Computed values

Compound & Space group & System & Functional & Remark & Result & observed \\
\hline
AlBN2 & P21/m & - & HSE06+D3(BJ) & - & density of states within about 0.2 eV of the Fermi level 0.104 states/eV per atom & - \\
Ti5Ru6 & Immm & - & v2-sregTM & - & density of states within about 0.4 eV of the Fermi level 0.691 states/eV per atom & - \\
Pd2AlSn & No. 14 & -2.4% strain applied along the [001] axis & r2SCAN+D3(BJ)-ATM & doubtful & energy relative to the unstrained cell 3.400 meV/atom & - \\
SrYAuS3 & P21/m & - & HSE06 & - & computed band gap 1.00 eV & - \\
NaLi2LuP2 & P-3m1 & - & PBEsol & - & elastic Debye temperature 400.6 K & - \\
MnFe5GeGa & No. 38 & +1.5% strain applied along the [010] axis & MACE-MPA-0 (machine-learned potential) & - & volume 12.2 Å³/atom & - \\
Cd6S3Se2Te & No. 160 & - & r²SCAN & - & formation energy -0.72 eV/atom & - \\
Nb2WMoSe8 & No. 25 & +2.25% strain applied along the [100] axis & optB88-vdW & - & volume 22.6 Å³/atom & - \\
hexagonal Al4SiC4 & - & -1% strain applied along the [0001] axis & HSE06 & - & volume 11.1 Å³/atom & unstrained Al4SiC4 (P63mc): volume 11.20 Å³/atom (298 K, diffraction) \\
Ti3NbCoAl5 & P4mm & -3% uniaxial strain along [001] & HSE06 & - & computed band gap 0.00 eV & - \\
BaMn2NP & Cmcm & at 10 GPa & vdW-DF-cx & not the ground state & net magnetic moment 0.31 μB/atom & - \\
BaVO3 & Pm-3m & - & PBEsol & - & net magnetic moment 0.06 μB/atom & - \\
Ba2AgB2O6 & No. 12 & - & SevenNet-l3i5 (machine-learned potential) & - & bulk modulus 60 GPa & - \\
PdSn3P4 & No. 7 & - & HSE06 & doubtful: it includes the strain energy of another functional's geometry & formation energy -0.05 eV/atom & - \\
AgCd2GaTe4 & No. 121 & - & AK13 & - & mean electron effective mass 0.17 m_e & - \\
In4Al3P6Sb & R3m & - & PET-OMat-S (machine-learned potential) & - & bulk modulus 62 GPa & - \\
SiSeS & No. 57 & ordered, space group Pbcm, 67% unlike pairs & rev-vdW-DF2 & - & energy relative to the Pbcm order with 33% unlike pairs 2.117 meV/atom & - \\
Zr6W & No. 148 & - & GAM & doubtful: it includes the strain energy of another functional's geometry & formation energy 0.16 eV/atom & - \\
Y2AsSb & No. 164 & - & PET-MAD-S 1.6 (machine-learned potential) & - & volume 27.7 Å³/atom & - \\
MnAu6Ag2 & No. 12 & - & r2SCAN+rVV10 & doubtful: it includes the strain energy of another functional's geometry & formation energy -0.14 eV/atom & - \\
Ti2As & No. 62 & lattice fixed to that of Ti2P & LDA & - & density of states within about 0.4 eV of the Fermi level 0.788 states/eV per atom & - \\
ZrZn2Sb & No. 119 & - & r²SCAN & - & formation energy -0.35 eV/atom & - \\
ScGe2SbTe5 & No. 156 & pressurized to 1 GPa & r2SCAN+rVV10 & - & mean electron effective mass 0.21 m_e & - \\
epsilon-Bi2O3 & Pccn & +2% uniaxial strain along [100] & WC & - & computed band gap 2.23 eV & unstrained Bi2O3 (P21/c): band gap 2.9 eV \\